{"compound": "K3GaBr4", "space_group": "Pm-3m", "method": "the Bethe-Salpeter equation (on r2SCAN's bands)", "BSE-calculated electron–hole binding energy of the lowest-lying spin-singlet exciton [eV]": 0.424, "energy offset ΔE of the lowest optically bright exciton from the lowest singlet state [meV]": 0.000, "E(first non-dark singlet) − E(S1) [meV]": 0.000, "first bright exciton's total oscillator strength [per nm³]": 3.26, "polarization-maximized oscillator strength of the lowest bright excitonic transition [per nm³]": 3.3, "ΔEST [meV]": 386.3}
{"compound": "BiKMg₂Te", "space_group": "I4mm", "method": "r2SCAN+rVV10", "formation energy per atom [eV/atom]": -0.79}
{"compound": "full-Heusler AlCo₂Mn", "method": "r2SCAN", "volume [Å^3/atom]": 11.3}
{"compound": "scandium orthoborate", "space_group": "C2/c", "method": "r2SCAN", "formation energy per atom [eV/atom]": -3.25}
{"compound": "Lu2Rh2Pb", "space_group": "Cmmm", "method": "PBEsol", "volume [Å^3/atom]": 21.1}
{"compound": "MgAgSb", "space_group": "F-43m", "method": "r2SCAN", "minimum plasma energy over polarizations [eV]": 2.48, "planar-surface αs [%]": 57, "negative of the ratio of the real to the imaginary part of the permittivity at 300 nm": 0.62, "reflectivity R(λ = 300 nm) [%]": 61, "daylight transmittance at a film thickness of 10 nm [%]": 27}
{"compound": "Mn₃NRu", "space_group": "Pm3̄m", "method": "r2SCAN", "calculated energy gap [eV]": 0.00}
{"compound": "LuS₃Y", "space_group": "Pnma", "method": "an independent-particle absorption spectrum (r2SCAN, shifted to HSE06's gap)", "independent-particle electronic dielectric constant": 7.02, "independent-particle birefringence Δn in the long-wavelength limit": 0.033, "independent-particle refractive index in the long-wavelength limit": 2.65, "polarization-dependent absorption edge shift [eV]": 0.53, "calculated blueshift of the optical absorption onset from the electronic band gap [eV]": 0.63}
{"compound": "CsBi(SO4)2", "space_group": "P-3", "method": "r2SCAN+rVV10", "mass density [g/cm^3]": 4.44, "decomposition energy ΔEd (compound minus competing phases) [meV/atom]": 10, "cohesion energy [eV/atom]": 4.39}
{"compound": "lead diiodide", "space_group": "C2/m", "method": "r2SCAN", "electronic dielectric constant": 6.25, "observed": "PbI2 (2H, P-3m1): electronic permittivity = 5.9 (along c)"}
{"compound": "Al₂FeRh", "space_group": "I4/mmm", "method": "r2SCAN", "volume [Å^3/atom]": 13.0}
{"compound": "O₄Y₂", "space_group": "C2/m", "method": "HSE06", "calculated direct gap Eg^dir [eV]": 4.31}
{"compound": "Cd₃Sb₂Se₆", "space_group": "I4̄3m", "method": "r2SCAN+rVV10", "total magnetic moment per atom [μB per atom]": 0.00}
{"compound": "MgRh2Ga", "space_group": "Fm-3m", "method": "r2SCAN", "total magnetic moment per atom [μB per atom]": 0.00}
{"compound": "Be₂I₇Li₃", "space_group": "C2/m", "method": "r2SCAN+rVV10", "volume [Å^3/atom]": 30.7}
{"compound": "cuprous nitride", "space_group": "Pm3̄m", "method": "r2SCAN's bands with HSE06's correction to the gap (with spin-orbit coupling)", "calculated band gap with SOC [eV]": 0.79, "observed": "band gap = 1.75 eV"}
{"compound": "BaLi₂N₂Sr", "space_group": "P3̄m1", "method": "r2SCAN+rVV10", "remark": "without LO-TO splitting", "highest-frequency Γ mode without LO–TO splitting [1/cm]": 505}
{"compound": "strontium niobium oxynitride", "space_group": "I4cm", "method": "r2SCAN", "static k value": 48.9}
{"compound": "MgPdCuSi", "space_group": "F-43m", "method": "r2SCAN", "volume [Å^3/atom]": 13.8}
{"compound": "Au₂Ca", "space_group": "Imma", "method": "isotropic Eliashberg theory in PBEsol", "superconducting transition temperature from isotropic Eliashberg theory [K]": 0.0}
{"compound": "GeNa₂S₄Zn", "space_group": "Pc", "method": "r2SCAN", "total magnetic moment per atom [μB per atom]": 0.00}
{"compound": "IrAs2", "space_group": "Fm-3m", "method": "r2SCAN", "calculated energy gap [eV]": 0.00, "observed": "IrAs2 (P21/c): optical gap = 1.0 eV (300 K, direct, approximate)"}
{"compound": "CdAl2Se4", "space_group": "Fd-3m", "method": "HSE06", "volume [Å^3/atom]": 22.8, "observed": "CdAl2Se4 (I-4): volume = 25.20 Å³/atom (diffraction)"}
{"compound": "IInTe", "space_group": "R3m", "method": "r2SCAN+rVV10", "volume [Å^3/atom]": 39.4, "observed": "IInTe (P21/c): volume = 38.96 Å³/atom (diffraction)"}
{"compound": "scheelite-type rubidium metaperiodate", "method": "r2SCAN", "mass density [g/cm^3]": 4.02, "cohesion energy [eV/atom]": 2.98, "observed": "density = 3.918 g/cm³ (289 K)"}
{"compound": "lutetium(III) phosphate", "space_group": "Cmcm", "method": "r2SCAN", "volume [Å^3/atom]": 12.9, "observed": "LuPO4 (I41/amd): volume = 11.40 Å³/atom (diffraction)"}
{"compound": "dimolybdenum phosphide", "space_group": "P6₃/mmc", "method": "r2SCAN", "volume [Å^3/atom]": 14.9}
{"compound": "H₃LiN₄W₂", "space_group": "R3m", "method": "vdW-DF3-opt2", "formation energy per atom [eV/atom]": -0.61}
{"compound": "As₃NaSn₂", "space_group": "Cmc2₁", "method": "PBEsol", "total magnetic moment per atom [μB per atom]": 0.00}
{"compound": "Br₃Li₅O", "space_group": "Immm", "method": "an optimally tuned hybrid (PBE-based)", "optimally tuned short-range exact-exchange fraction [%]": 33.7, "spread of the WF selected for tuning [Å²]": 0.99}
{"compound": "Al₃RhSi₂Th₃", "space_group": "P6̄2m", "method": "r2SCAN", "mass density [g/cm^3]": 8.20, "decomposition energy ΔEd (compound minus competing phases) [meV/atom]": 51, "cohesion energy [eV/atom]": 5.55, "Fermi-level density of states [per eV per atom]": 0.51}
{"compound": "AsBa₂Cl", "space_group": "P6₃/mmc", "method": "r2SCAN+rVV10", "elastic shear modulus [GPa]": 14.4, "Young's modulus of elasticity [GPa]": 37}